Simulation summary

Q: What does DFT-PBE give for TiTa2Ru3 [P-3m1]?
A: The volume is 15.6 Å³ per atom.

Q: What does r2SCAN+U give for VBa2Si2O7Te [Pba2]?
A: The volume is 15.9 Å³ per atom.

Task: estimate the DFT-r2SCAN result for CrBaAs [P4/nmm].
Answer: volume 26.1 Å³ per atom

Task: estimate the r2SCAN+U result for BaMn5O6 [C2].
Answer: volume 14.6 Å³ per atom

Task: estimate the r2SCAN+rVV10 result for Ni6MnV [Cmmm].
Answer: volume 10.9 Å³ per atom

Q: What does r2SCAN+rVV10 give for NbRbO3 [P4mm]?
A: The volume is 13.6 Å³ per atom.
Experiment gives NbRbO3 (P-1) a volume of 17.27 Å³/atom (diffraction).

Task: estimate the DFT-r2SCAN result for BiRhY [P-62m].
Answer: volume 22.2 Å³ per atom

Task: estimate the DFT-HSE06 result for Ar2YInF6 [Fm-3m].
Answer: volume 16.1 Å³ per atom

Q: What does DFT-r2SCAN give for C2HN3 [Cmc21]?
A: The volume is 5.8 Å³ per atom.

Task: estimate the DFT-r2SCAN result for NbPtSi [Pnma].
Answer: volume 15.2 Å³ per atom
As measured, NbPtSi (Pnma) has a volume of 15.00 Å³/atom (diffraction).

Task: estimate the r2SCAN+D4 result for BiBr3 [P63/mmc].
Answer: volume 74.2 Å³ per atom
In experiments on BiBr3 (C2/m), the volume is 36.37 Å³/atom (diffraction).

Task: estimate the r2SCANh result for BiCaLi [F-43m].
Answer: volume 31.4 Å³ per atom

Task: estimate the DFT-HSE06 result for Cu2K2GeS4 [C222].
Answer: volume 21.9 Å³ per atom

Q: What does r2SCAN+rVV10 give for ZrTiO4 [Pnnm]?
A: The volume is 12.8 Å³ per atom.

Task: estimate the DFT-PBE result for NiRe [P-6m2].
Answer: volume 13.1 Å³ per atom

Q: What does DFT-r2SCAN give for NbLi2NaO4 [Pc] (ISPIN = 1)?
A: The volume is 12.6 Å³ per atom.

Q: What does DFT-r2SCAN give for SrEu2Cl6 [Immm]?
A: The volume is 28.1 Å³ per atom.

Q: What does DFT-PBE give for FePbO2F [P4mm]?
A: The volume is 14.8 Å³ per atom.

Task: estimate the DFT-PBE result for Al(CN2)(NH2) [I212121].
Answer: volume 16.3 Å³ per atom

Task: estimate the r2SCAN+rVV10 result for RuMnCl6 [R3].
Answer: volume 22.5 Å³ per atom

Q: What does DFT-r2SCAN give for Li2NbO2F [P63/mmc]?
A: The volume is 9.1 Å³ per atom.

Q: What does r2SCAN+rVV10 give for LaCsF4 [P4mm]?
A: The volume is 18.1 Å³ per atom.

Task: estimate the DFT-r2SCAN result for VMnTe2 [P-3m1].
Answer: volume 23.7 Å³ per atom

Q: What does DFT-r2SCAN give for Pt5ZrSc2Pa2 [Cmcm]?
A: The volume is 20.3 Å³ per atom.

Task: estimate the r2SCAN+U result for MnI2 [Fd-3m].
Answer: volume 35.3 Å³ per atom

Q: What does r2SCAN0 give for LaKF4 [Pnma]?
A: The volume is 15.6 Å³ per atom.

Q: What does r2SCAN+U+rVV10 give for NbMnI4 [P2/m]?
A: The volume is 33.5 Å³ per atom.

Q: What does r2SCAN+rVV10 give for α-PdCl2?
A: The volume is 22.4 Å³ per atom.
Measurements on PdCl2 (Pnnm) find a volume of 23.33 Å³/atom (diffraction).

Q: What does DFT-PBE give for pyrite-type OsS2 [Pa-3]?
A: The volume is 15.1 Å³ per atom.
As measured, it has a volume of 14.79 Å³/atom (diffraction).

Task: estimate the r2SCAN+U result for Sr2MnFeO5 [Ima2].
Answer: volume 13.4 Å³ per atom

Q: What does DFT-r2SCAN give for ScMgCuHg [P4/nmm] (no spin)?
A: The volume is 18.2 Å³ per atom.

Task: estimate the r2SCAN+rVV10 result for NiHf3N [Cmcm].
Answer: volume 15.3 Å³ per atom